Volume: calculated and measured

K2LaCl5 (Pnma)
- calculated, r²SCAN+rVV10: 27.4 Å³/atom
- experiment: 28.29 Å³/atom (293 K, diffraction)

Ge3Si2O(PO4)6 (P-31c)
- calculated, HSE06 hybrid DFT: 12.77 Å³/atom
- calculated, r2SCAN meta-GGA: 12.64 Å³/atom
- experiment: 12.69 Å³/atom (diffraction)

(C6H4O2)(C6I2F4) (P-1)
- calculated, rVV10: 13.54 Å³/atom
- calculated, r²SCAN+rVV10: 13.38 Å³/atom
- calculated, PET-MAD-S 1.6+D3(BJ) (machine-learned potential): 13.86 Å³/atom
- calculated, r²SCAN+D3(BJ): 13.75 Å³/atom
- experiment: 14.75 Å³/atom (296 K, diffraction)

CsMgPO4 (P21/c)
- calculated, r2SCAN meta-GGA: 17.09 Å³/atom
- experiment: 16.86 Å³/atom (200 K, diffraction)

Na3SnSi3O9F (C2/m)
- calculated, r2SCAN meta-GGA: 13.16 Å³/atom
- experiment: 13.11 Å³/atom (273 K, diffraction)

SmMgGa (P-62m)
- calculated, r2SCAN meta-GGA: 23.43 Å³/atom
- experiment: 23.43 Å³/atom (diffraction)

β-AuSe (C2/m)
- calculated, r2SCAN meta-GGA: 23.76 Å³/atom
- calculated, rev-vdW-DF2: 23.31 Å³/atom
- calculated, DFT (PBEsol): 22.16 Å³/atom
- calculated, r²SCAN+D3(BJ): 23.54 Å³/atom
- calculated, r²SCAN+D3(BJ)-ATM+SOC: 23.94 Å³/atom
- experiment: 23.02 Å³/atom (diffraction)

KTbS2 (R-3m)
- calculated, MACE-MPA-0 (machine-learned potential): 26.48 Å³/atom
- calculated, DFT (PBEsol): 25.24 Å³/atom
- calculated, r2SCAN meta-GGA: 26.07 Å³/atom
- calculated, SevenNet-0+D3(BJ) (machine-learned potential): 25.48 Å³/atom
- calculated, r²SCAN+rVV10: 25.63 Å³/atom
- experiment: 25.94 Å³/atom (295 K, diffraction)